KAg2SbS3 [P-1, no. 2] by vdW-DF3-opt2 -> volume 24.2 Å³ per atom [experiment: volume 24.70 Å³/atom (293 K, diffraction)]
Pd2TiIn [Fm-3m, no. 225] by HSE06 hybrid DFT -> volume 16.4 Å³ per atom
chalcopyrite zinc germanium arsenide [I-42d, no. 122] by r²SCAN+rVV10 -> volume 22.3 Å³ per atom [experiment: volume 22.40 Å³/atom (diffraction)]
α-indium(I) chloride by revPBE+D3 -> volume 28.8 Å³ per atom [experiment: volume 29.56 Å³/atom (diffraction)]
CsCl-type cesium auride by r²SCAN0 -> volume 39.9 Å³ per atom [experiment: volume 38.71 Å³/atom (diffraction)]
ScAg2 [I4/mmm, no. 139] by optB88-vdW -> volume 18.8 Å³ per atom
ZrSeS [P3m1, no. 156] by optB88-vdW -> volume 24.3 Å³ per atom
rock-salt rubidium bromide by r²SCAN+D3 -> volume 40.5 Å³ per atom [experiment: volume 40.65 Å³/atom (diffraction)]
selenium tetrachloride (SeCl4) [C2/c, no. 15] by optB86b-vdW -> volume 26.5 Å³ per atom [experiment: volume 27.18 Å³/atom (diffraction)]
dicalcium nitride (Ca2N) [R-3m, no. 166] by r2SCAN meta-GGA -> volume 24.0 Å³ per atom [experiment: volume 24.02 Å³/atom (298 K, diffraction)]
aluminium chloride (AlCl3) [C2/m, no. 12] by DFT-LDA -> volume 21.0 Å³ per atom [experiment: volume 22.09 Å³/atom (diffraction)]
fluorite-type cobalt disilicide by revPBE -> volume 13.0 Å³ per atom [experiment: volume 12.87 Å³/atom (diffraction)]
iridium(III) sulfide (Ir2S3) [Pbcn, no. 60] by DFT (PBEsol) -> volume 15.5 Å³ per atom
fcc cesium by r²SCAN+D3 -> volume 121.1 Å³ per atom [experiment: Cs (Im-3m): volume 110.45 Å³/atom (5 K, diffraction)]
wurtzite cadmium sulphide [P63mc, no. 186] by PET-MAD (a learned potential that was trained on r²SCAN), at its own relaxed structure and not DFT's -> volume 25.4 Å³ per atom [experiment: volume 25.12 Å³/atom (diffraction)]
Tl2CeP2S7 [P21/c, no. 14] by optB86b-vdW -> volume 25.0 Å³ per atom [experiment: volume 25.06 Å³/atom (175 K, diffraction)]
Heusler Pd2HfAl [Fm-3m] by rVV10 -> volume 16.9 Å³ per atom
chalcopyrite TlCuSe2 by r2SCAN meta-GGA -> volume 25.7 Å³ per atom [experiment: volume 24.81 Å³/atom (diffraction)]
tetragonal TlInSe2 [I4/mcm] by revTPSS -> volume 27.7 Å³ per atom [experiment: volume 27.77 Å³/atom (diffraction)]
YCu [Pm-3m] by PET-OMATPES (a learned potential that was trained on r²SCAN), at its own relaxed structure and not DFT's -> volume 20.7 Å³ per atom
K2AgIn3Se6 [C2/c, no. 15] by revPBE -> volume 33.4 Å³ per atom [experiment: volume 29.69 Å³/atom (293 K, diffraction)]
antimony trifluoride (SbF3) [Ama2, no. 40] by rVV10 -> volume 15.8 Å³ per atom [experiment: volume 16.76 Å³/atom (diffraction)]
δ-TiH2 [Fm-3m] by DFT (PBE) -> volume 7.2 Å³ per atom [experiment: volume 7.25 Å³/atom (diffraction)]
Bi4Ge3O12 [I-43d] by r²SCAN+rVV10 -> volume 15.1 Å³ per atom [experiment: volume 15.22 Å³/atom (diffraction)]